Calculated properties

When BiTaSe2 in P-6m2 is calculated with r2SCAN+rVV10, the ρ_calc is 9.51 g/cc, the energy relative to competing phases is 34 meV per atom, the E_coh is 4.74 eV per atom and the D(E_F) is 0.28 per eV per atom.

When Na2PdC2 in P-3m1 is calculated with DFT-r2SCAN, the high-frequency dielectric constant ε_∞ (r2SCAN) is 6.54.

We ran r2SCAN+rVV10 on PNO5 in Pnma and found that its ρ_calc is 2.45 g/cc and its E_coh is 4.35 eV per atom.

When Cs2SrP2O7 in C2/c is calculated with DFT-r2SCAN, the magnetic moment is 0.00 μB per atom.

We ran r2SCAN+rVV10 on Na3AlF6 in R-3 and found that its atomic volume is 12.3 Å^3/atom. Experiment gives Na3AlF6 (P21/c) a volume of 11.75 Å³/atom (diffraction).

When Ti2Mo in P6/mmm is calculated with DFT-r2SCAN, the atomic volume is 16.3 Å^3/atom.

When Ga1 In1 S3 in No. 160 is calculated with r2SCAN+rVV10, the ρ_calc is 4.25 g/cc, the energy relative to competing phases is 21 meV per atom and the E_coh is 3.76 eV per atom.

When Ag1 I1 Pb1 S1 in No. 156 is calculated with DFT-r2SCAN, the ΔH_f is -0.44 eV per atom.

We ran r2SCAN+rVV10 on NaBeF3 in C2221 and found that its atomic volume is 10.5 Å^3/atom.

We ran DFT-HSE06 on Na2 Ni1 O2 in No. 36 and found that its calculated VBM–CBM gap is 3.87 eV.

We ran DFT-r2SCAN on Ti3ZnO in Pm-3m and found that its maximum local magnetic moment is 0.38 Bohr magnetons, its volume magnetization μ_0M is 0.00 T, its magnitude of the spin polarisation of the Fermi-level density of states is 0.0 % and its energy of the lowest non-ferromagnetic order relative to the ferromagnetic state is -8.9 meV per magnetic atom.

When Tb3CuGeO7 in P63 is calculated with DFT-r2SCAN, the ΔH_f is -2.91 eV per atom.

When InI2F in Cmcm is calculated with r2SCAN+rVV10, the ρ_calc is 4.22 g/cc, the energy relative to competing phases is 86 meV per atom and the E_coh is 2.88 eV per atom.

We ran DFT-r2SCAN on Ag1 Bi2 in No. 140 and found that its magnetic moment is 0.00 μB per atom.

When LiHg2Sn in P4/mmm is calculated with DFT-r2SCAN, the magnetic moment is 0.00 μB per atom.

We ran PBEsol with the coupling to phonons on Ag1 Au1 Ba1 in No. 187 and found that its electronic specific heat coefficient γ is 2.68 mJ/(mol K²).

When Ir1 Rh1 Si2 Th2 in No. 187 is calculated with DFT-r2SCAN, the magnetic moment is 0.00 μB per atom.

We ran DFT-r2SCAN on NaAu (sodium auride) in No. 194 and found that its atomic volume is 25.4 Å^3/atom.

When inverse perovskite Ti3InN is calculated with DFT-r2SCAN, the rms Fermi velocity is 1.28 10⁵ m/s.

When Ag3 S2 Tl1 in No. 12 is calculated with DD-r2SCANH with spin-orbit coupling, the calculated VBM–CBM gap is 1.33 eV.

We ran DFT-HSE06 on H2 K2 Pb1 S3 in No. 8 and found that its calculated VBM–CBM gap is 2.81 eV.

We ran DFT-r2SCAN on Ca1 In2 Sn1 in No. 123 and found that its solar absorptance of a flat surface is 19 %, its localized surface plasmon resonance quality factor −ε_1/ε_2 at 633 nm is 1.38, its optical reflectivity at a wavelength of 633 nm is 80 %, its daylight transmittance at a film thickness of 10 nm is 22 % and its variation of reflectance R with polarisation at 633 nm is 7 points.

When Ba1 N1 O2 Pa1 in No. 127 is calculated with DFT-r2SCAN, the ρ_calc is 8.05 g/cc, the energy relative to competing phases is -27 meV per atom and the E_coh is 6.76 eV per atom.

When B4 magnesium sulfide is calculated with r2SCAN+rVV10, the electron band mass is 0.28 m_0.